Simulation summary

In2BPAs2 in Pm, No. 6 by DFT-HSE06 -> N(E) within ~0.4 eV of E_F 0.040 states/eV per atom
Rb2NaLaF6 in I4/m, No. 87 by DFT-HSE06 (remark: doubtful: it includes the strain energy of another functional's geometry) -> formation energy from the elements -3.41 eV/atom
COTe in R3m, No. 160, +1% strain applied along the [11-20] axis by optB88-vdW (remark: doubtful: the differences between the cells may be largely numerical noise or rounding; without LO-TO splitting) -> top zone-centre optical mode 1864 cm⁻¹
Ir5Sn2 in P4/mmm by optB86b-vdW -> N(E) within ~0.2 eV of E_F 1.060 states/eV per atom
strontium nickel tungstate in I4/m, No. 87, +2% axial strain along [001] at fixed cross-section by vdW-DF-cx -> m_h* (harmonic average over directions) 0.781 mₑ, largest on-site spin moment 1.567 μB; vs experimental value: Sr2NiWO6 (I4/m): ordered moment = 1.9 μB (for Ni, give or take 0.2, at 1.5 K, by neutron diffraction, on a powder)
FePt3Zn2 in P4/mmm, No. 123 by SOGGA -> average volume per atom 13.8 Å³ per atom
Pd6BiTe2 in I4mm by r²SCAN+rVV10+SOC -> N(E) within ~0.2 eV of E_F 0.574 states/eV per atom
Y3ScIn4 in Im-3m by HSE12s -> calculated VBM–CBM gap 0.00 eV
cubic perovskite BaNbO3 by DFT-r2SCAN -> average volume per atom 13.8 Å³ per atom; vs experimental value: volume = 13.18 Å³/atom (diffraction)
ZnN2O6 in Pa-3, No. 205, -0.8% strain applied along the [110] axis by DFT-PBEsol (remark: doubtful) -> conduction-band effective mass 7.07 mₑ
Li2MgBeN2 in R3m, No. 160 by DFT-PBEsol -> m_h* (harmonic average over directions) 0.762 mₑ
InGaWO6 in P-31c, No. 163, -0.5% strain applied along the [0001] axis by DFT-PBEsol -> strain energy 0.175 meV/atom, σ_uniaxial (tensile > 0) -0.734 GPa
CuSiAsS in R3m by MACE-MPA-0+D3(BJ) (machine-learned potential) -> average volume per atom 18.6 Å³ per atom
LiIrPb2O6 in R3, No. 146 by HISS (remark: doubtful) -> calculated VBM–CBM gap 0.42 eV
PtZn2Ge in P6_3/mmc, No. 194, -1.5% isotropic strain within the (0001) plane by DFT-r2SCAN -> average volume per atom 15.5 Å³ per atom
alpha-selenium dioxide by rev-vdW-DF2 -> average volume per atom 14.7 Å³ per atom; vs experimental value: volume = 14.58 Å³/atom (139 K, diffraction)